At the M05-2X level, ReAlGe in P4/nmm, tetragonal shows a theoretical direct gap E_g,dir of 3.916 eV.
According to r2SCAN+SOC, LaSc5O9 in Cm, monoclinic (-0.8% uniaxial strain along [010]) has a theoretical direct gap E_g,dir of 3.825 eV.
As measured, Cu2CdSiS4 (Pmn21) at ambient pressure has an optical gap of 2.52 eV (at an unstated temperature, by diffuse reflectance spectroscopy). At the DD-r2SCANH level, Cu2CdSiS4 in Pmn2_1, orthorhombic (at 7.5 GPa) shows a theoretical direct gap E_g,dir of 2.837 eV.
At the DSH level, Ca3PBr3 in Pm-3m, cubic shows a theoretical direct gap E_g,dir of 3.358 eV.
In the lab, unstrained CdZnSe2 (alloy, F-43m) shows a band gap of 2.1 eV (experimental value quoted from Adachi's 2009 compilation). At the DFT-HSE06 level, CdZnSe2 in R3m, rhombohedral (-2% biaxial strain in the (0001) plane) shows a theoretical direct gap E_g,dir of 1.663 eV, a strain energy of 7.167 meV per atom and a mean in-plane stress σ_∥ (positive = tensile) of -2.087 GPa.
At the vdW-DF-C09 level, LuAuSTe in R-3m, rhombohedral shows a theoretical direct gap E_g,dir of 0.230 eV.
According to DFT-HSE06, AgAuCdGeTe4 in I-4 has a theoretical direct gap E_g,dir of 0.366 eV.
At the DD-RSH-CAM level, Ca2AuO2Br in R-3m, rhombohedral (-3% biaxial strain in the (0001) plane) shows a theoretical direct gap E_g,dir of 4.917 eV.